DFT results

According to r2SCAN, GaAgSeS (space group Cc) has a bulk modulus of 61 GPa.
According to HSE06, Li2C2 (space group Immm) has a volume of 11.6 Å³/atom. Experimentally, it has a volume of 11.99 Å³/atom (diffraction).
At the r2SCAN+rVV10 level, CdZnSeS (space group R3m) shows a lattice thermal conductivity in its best direction at 300 K by the Boltzmann equation in r2SCAN of 5.45 W/(m K).
At the r2SCAN+rVV10 level, monoclinic GeAs (space group C2/m) shows a formation energy of -0.06 eV/atom.
At the HSE06 level, YSF (space group P63/mmc) shows a theoretical band gap of 3.57 eV.
According to Boltzmann equation in r2SCAN, with Mg's mass set to 112.4, ordered MgTe0.25Se0.75 (space group R3m) (temperature: 300, mass of: Mg, mass: 112.4) has a share of the lattice thermal conductivity that is tunnelling between modes at 300 K by the Boltzmann equation in r2SCAN, with one element's mass changed of 1.00 %, a share of the heat-carrying phonons' scattering that is by four-phonon collisions at 300 K by the Boltzmann equation in r2SCAN, with one element's mass changed of 14.0 %, a free path beyond which half of the heat is carried at 300 K by the Boltzmann equation in r2SCAN, with one element's mass changed of 93.5 nm, a lattice thermal conductivity along a at 300 K by the Boltzmann equation in r2SCAN, with one element's mass changed of 8.41 W/(m K), a lattice thermal conductivity along b at 300 K by the Boltzmann equation in r2SCAN, with one element's mass changed of 8.41 W/(m K) and a lattice thermal conductivity along c at 300 K by the Boltzmann equation in r2SCAN, with one element's mass changed of 6.37 W/(m K).
According to r2SCAN+rVV10, the (112) facet of In2CuAsTe2 (space group Imm2) has a surface energy of 0.53 J/m2.
According to G0W0 from r2SCAN (with r2SCAN's spin-orbit coupling added), In2Se3 (space group P-3m1) has a theoretical least direct gap by G0W0 with spin-orbit coupling of 1.30 eV and a theoretical excess of the least direct gap over the band gap by G0W0 with spin-orbit coupling of 0.51 eV.